When BaAg2SnS4 (I222) is measured, the band gap is 1.77 eV (powder, UV-Vis-NIR diffuse reflectance). We ran G0W0 and the Wannier-Mott model, for the lowest exciton, which may be dark or indirect on barium silver tin sulfide (BaAg$_2$SnS$_4$) in #23 (using the r²SCAN-relaxed structure) (remark: estimated for the indirect exciton, with the direct one at 2.33 eV, and with the binding by the Wannier–Mott model) and found that its calculated E$_g$,opt is 1.64 eV.
In experiments on CuAlSe2 (I-42d), the band gap is 2.67 eV (chalcopyrite, 298 K). We ran G0W0 and the Wannier-Mott model, for the lowest exciton, which may be dark or indirect on chalcopyrite copper aluminium diselenide (using the r²SCAN-relaxed structure) (remark: with the binding by the Wannier–Mott model) and found that its calculated E$_g$,opt is 2.41 eV.
In experiments on Ba3V2O8 (R-3m), the optical gap is 4.0 eV (rhombohedral, fundamental absorption boundary, optical absorption). We ran G0W0 and the Bethe-Salpeter equation, for the lowest exciton, which may be dark or indirect on Ba$_3$V$_2$O$_8$ (barium orthovanadate) in #166 (using the r²SCAN-relaxed structure) (remark: estimated for the indirect exciton, with the direct one at 4.01 eV) and found that its calculated E$_g$,opt is 3.81 eV.
We ran G0W0 and the Wannier-Mott model, for the lowest exciton, which may be dark or indirect on iron pyrite (FeS$_2$) (using the r²SCAN-relaxed structure) (remark: with the binding by the Wannier–Mott model) and found that its calculated E$_g$,opt is 0.99 eV.
When α-silver orthovanadate (using the r²SCAN-relaxed structure) is calculated with G0W0 and the Bethe-Salpeter equation, for the lowest exciton, which may be dark or indirect (remark: estimated for the indirect exciton, with the direct one at 2.26 eV), the calculated E$_g$,opt is 1.86 eV.
Measurements on V2O5 (Pmmn) find a band gap of 2.23 eV. We ran G0W0 and the Bethe-Salpeter equation, for the lowest exciton, which may be dark or indirect on alpha-vanadium(V) oxide in #59 (geometry optimized at the r²SCAN+rVV10 level) (remark: estimated for the indirect exciton, with the direct one at 2.32 eV) and found that its calculated E$_g$,opt is 1.97 eV.
In experiments on PbVO3Cl (Pnma), the band gap is 2.25 eV (powder, diffuse reflectance). We ran G0W0 and the Bethe-Salpeter equation, for the lowest exciton, which may be dark or indirect on PbVO3Cl in Pnma (on the r2SCAN+rVV10 structure) (remark: estimated for the indirect exciton, with the direct one at 2.87 eV) and found that its calculated E$_g$,opt is 2.69 eV.
As measured, CsTmCdTe3 (Cmcm) has a band gap of 2.01 eV (orthorhombic). When cesium thulium cadmium telluride (CsTmCdTe$_3$) in #63 (geometry optimized at the r²SCAN+rVV10 level) is calculated with G0W0 and the Wannier-Mott model, for the lowest exciton, which may be dark or indirect (remark: with the binding by the Wannier–Mott model; 4f levels left out), the calculated E$_g$,opt is 2.77 eV.
When Ag$_7$AsS$_6$ in #198 (using the r²SCAN-relaxed structure) is calculated with G0W0 and the Wannier-Mott model, for the lowest exciton, which may be dark or indirect (remark: with the binding by the Wannier–Mott model), the calculated E$_g$,opt is 1.64 eV.
Measurements on NiP2 (C2/c) find a band gap of 0.5 eV (monoclinic, polycrystal, thermal gap extrapolated to 0 K, resistivity vs temperature). We ran G0W0 and the Wannier-Mott model, for the lowest exciton, which may be dark or indirect on monoclinic NiP2 in C2/c (on the r2SCAN structure) (remark: with the binding by the Wannier–Mott model) and found that its calculated E$_g$,opt is 0.60 eV.
When BaV$_2$O$_6$·H$_2$O in #19 (using the r²SCAN-relaxed structure) is calculated with G0W0 and the Bethe-Salpeter equation, for the lowest exciton, which may be dark or indirect, the calculated E$_g$,opt is 3.45 eV.
We ran G0W0 and the Wannier-Mott model, for the lowest exciton, which may be dark or indirect on La$_3$CuO$_2$S$_3$ in #62 (using the r²SCAN-relaxed structure) (remark: with the binding by the Wannier–Mott model) and found that its calculated E$_g$,opt is 1.92 eV.